DFT results

1. Ra2MgSeO6 (Fm-3m): hybrid DFT (HSE06) theoretical band-gap energy 2.52 eV
2. CaLiBi (#139), in the CaMgBi lattice: HSE12+SOC theoretical band-gap energy 0.00 eV
3. RuPdSi2 (#123): DFT-PBEsol theoretical band-gap energy 0.00 eV
4. Zr2AlN3 (#71): DFT (LDA) theoretical band-gap energy 0.00 eV
5. BaSbO3 (#148), (11-20) biaxial strain, ε = -2.25%: BEEF-vdW theoretical band-gap energy 0.76 eV; vs measured: unstrained BaSbO3 (breathing-distorted cubic perovskite, Fm-3m): smallest direct gap 2.54 eV (powder, 300 K, diffuse reflectance spectroscopy)
6. Sn2HfGeAs4 (#8): DFT (r2SCAN) theoretical band-gap energy 0.47 eV
7. YSc2GaN4 (#65), (001) biaxial strain, ε = -0.8%: hybrid DFT (HSE06) theoretical band-gap energy 1.50 eV
8. ZrTi2Te6 (#162): HISS theoretical band-gap energy 0.00 eV
9. FeCo2Ga (#225): TPSS theoretical band-gap energy 0.00 eV; vs measured: band gap 0 eV (metallic, no gap)
10. Y2ZnGa (#123): HISS theoretical band-gap energy 0.00 eV
11. SrK2O2 (C2/m): HSE06+D3(BJ) theoretical band-gap energy 1.36 eV
12. CaMnF6 (#166), in the SrMnF6 lattice: hybrid DFT (HSE06) theoretical band-gap energy 5.20 eV
13. TiPdIn (#63): DFT (r2SCAN) theoretical band-gap energy 0.00 eV
14. La2Y2O4TeSe (#38): hybrid DFT (HSE06) theoretical band-gap energy 2.86 eV
15. BaSr2Tl3Sn3H3 (#146): PBEsol+D3(BJ) theoretical band-gap energy 0.16 eV
16. Ti2HgCl4 (#12), pressure: 0.5 GPa: HSE06+D3(BJ) theoretical band-gap energy 0.58 eV
17. CoGaGe (#216): DFT-PBEsol theoretical band-gap energy 0.00 eV
18. ordered Bi2Te2.25S0.75 (#6): vdW-DF2 theoretical band-gap energy 0.70 eV
19. Ti6P (#162): r²SCAN+rVV10 theoretical band-gap energy 0.00 eV
20. ordered KCuS0.5Se0.5 (#38): DFT-PBEsol theoretical band-gap energy 1.39 eV
21. Sn7Ge3PbSi (#156), pressure: 4.5 GPa: vdW-DF3-opt2 theoretical band-gap energy 0.00 eV
22. gold (Au), (111) biaxial strain, ε = +3%: hybrid DFT (HSE06) theoretical band-gap energy 0.00 eV; vs measured: unstrained Au (Fm-3m): band gap 0 eV (a metal, no gap)
23. beryllium oxide (BeO) (#216): MS-B86bl theoretical band-gap energy 7.35 eV; vs measured: BeO (P63mc): band gap 10.6 eV
24. NaRb4NBr2 (#166): hybrid DFT (HSE06) theoretical band-gap energy 0.00 eV
25. RbClF2 (#166): MN12-SX theoretical band-gap energy 5.62 eV
26. ordered Ge0.5Si0.5O2 (#82), in the SnSiO4 lattice: DFT (LDA) theoretical band-gap energy 4.35 eV
27. GeTiO4 (#14): WC theoretical band-gap energy 1.37 eV
28. Cd4SSe3 (R3m), -2% biaxial strain in the (0001) plane: HISS theoretical band-gap energy 1.92 eV
29. Ir7Cd (Fm-3m): SCAN theoretical band-gap energy 0.00 eV
30. BaMg2Bi2O8 (#148): hybrid DFT (HSE06) theoretical band-gap energy 2.43 eV
31. Pb2O3 (P21/c), at 4 GPa: DFT (r2SCAN) theoretical band-gap energy 1.45 eV
32. Ba2SbBr (R-3m): hybrid DFT (HSE06) theoretical band-gap energy 1.55 eV